A neutral Pd vacancy in L12 Pd3Fe (Pm-3m) (32-atom cell, Pd-rich) was studied in PET-OMat-S (machine-learned potential), where its formation energy E_f equals 1.58 eV.
A neutral Mg vacancy in SrMgSe₂ (R-3m) (under -1.5% of biaxial strain in the (0001) plane ({111} on the underlying cubic axes), 28-atom cell, from the pure elements) was studied in PBE+D3(BJ) (remark: doubtful: it includes the strain energy of another functional's geometry), where its formation energy E_f equals 5.07 eV.
Within HSEsol, the (111) surface of cubic Ag2O (Pn-3m) (10.9 Å film) is found to have a valence band maximum below the vacuum level of 5.83 eV.
Within DFT-LDA, a neutral native Zr interstitial in BaZrTe₆ (Amm2) (32-atom cell) is found to have an electronic density of states near the Fermi level (within about 0.4 eV) of 0.383 states/eV per atom.
Within GGA-PBEsol, a film, in (10-10) orientation, of Pd₃PtTe₄ (about 7 Å thick) is found to have a lattice parameter along the a axis of 4.168 angstrom, a b-axis lattice constant of 11.22 angstrom, a nearest-neighbor distance averaged over all atoms of 2.708 angstrom and an out-of-plane distance between the outermost atoms of 5.758 angstrom.
Within GGA-PBEsol, rocksalt NbC (Fm-3m) is found to have an electronic density of states near the Fermi level (within about 0.4 eV) of 0.360 states/eV per atom.
Within DFT-LDA, the (100) surface of anhydrite (CaSO4) (Cmcm) (3.5 Å film) is found to have an electron affinity of 2.30 eV.
Within DFT-LDA, a neutral Ti vacancy in TiCo₂Mn (Fm-3m) (32-atom cell) is found to have an electronic density of states near the Fermi level (within about 0.4 eV) of 0.730 states/eV per atom, a spin polarization near the Fermi level of 24.45 %, a net spin magnetic moment per cell of 35.94 Bohr magnetons and a largest single-site spin moment (m_max) of 2.692 Bohr magnetons.
Within PET-MAD-S 1.6 (machine-learned potential), neutral antisite Al on the Ga sublattice (site 4 of 6) in Al₂InGa₉N₁₂ (Cm) (24-atom cell, from the pure elements) is found to have a formation energy E_f of -1.87 eV.
Within GGA-PBE, Zn substituting for Hg in HgTe (P3221) (1 in 12) is found to have a c lattice constant of 10.40 angstrom, an average nearest-neighbor distance at the 2-coordinate dopant site of 2.660 angstrom and a change in average atomic volume of -1.145 %.
MnNi₂TiO₆ (R3) was studied in GGA-PBE, where its largest single-site spin moment (m_max) equals 2.365 Bohr magnetons.
Within DFT-LDA, a (110)-oriented β-NiAl surface (4.1 Å film) is found to have an electronic density of states near the Fermi level (within about 0.2 eV) of 0.701 states/eV per atom.
Within DFT-LDA, a neutral O interstitial in MnV2O6 (C2/m) (27-atom cell) is found to have a net spin magnetic moment per cell of 15 Bohr magnetons and a largest single-site spin moment (m_max) of 4.423 Bohr magnetons.
Within PET-MAD-S 1.6 (machine-learned potential), ordered MoAs₀.₅P₁.₅ (Cm) is found to have a mean atomic volume of 15.4 Å^3/atom.
a (11-20)-oriented ScGaO₃ surface (R3c) (10.3 Å film) was studied in GGA-PBEsol, where its valence band maximum below the vacuum level equals 6.94 eV.
Within GGA-PBE, a (110)-oriented TiTaRe₂ surface (Fm-3m) (4.5 Å film) is found to have a nearest-neighbor distance averaged over all atoms of 2.615 angstrom, a distance between the top and bottom atomic planes of the slab of 2.188 angstrom and a shortest nearest-neighbor distance of 2.614 angstrom.
Within WC, a (110)-oriented HfTi₂N₃ surface (I4/mmm) (8.7 Å film) is found to have a WF of 2.34 eV.
Within HSE, a (001)-oriented ordered Sn₀.₅Ge₀.₅O₂ surface (P2/c) (5.1 Å film) is found to have a valence band maximum below the vacuum level of 9.80 eV.
A two-dimensional structure of W₃S₅Se (Cm) (2 layers) was studied in PET-MAD-S 1.6+D3(BJ) (machine-learned potential), where its energy of cleavage equals 0.52 J/m2.
Ag₂Se (Cmcm) was studied in DFT-LDA, where its mean atomic volume equals 20.8 Å^3/atom. In experiments on Ag2Se (P212121), the volume is 19.80 Å³/atom (diffraction).
Within GGA-PBE, H substituting for O (next to 1 Mo) in ordered W₀.₅Mo₀.₅O₃ (P4mm) (1 in 24) (remark: doubtful) is found to have a net spin magnetic moment per cell of 0.000 Bohr magnetons and a largest single-site spin moment (m_max) of 0.000 Bohr magnetons.
a (110)-oriented TiCoNiAl surface (P4mm) (8.3 Å film) was studied in PET-OMat-S (machine-learned potential), where its γ_surf equals 1.63 J/m2.
Na3PN2O6 (Imm2) was studied in GGA-PBEsol, where its formation energy equals -1.21 eV per atom.
ZrTi₂FeNi₂ (P2₁/m) was studied in GGA-PBEsol, where its lattice parameter along the a axis equals 2.995 angstrom, its b-axis lattice constant equals 4.102 angstrom, its c lattice constant equals 13.67 angstrom, its ρ equals 7.142 g cm⁻³, its nearest-neighbor distance averaged over all atoms equals 2.488 angstrom and its β angle of the conventional unit cell equals 94.03 deg.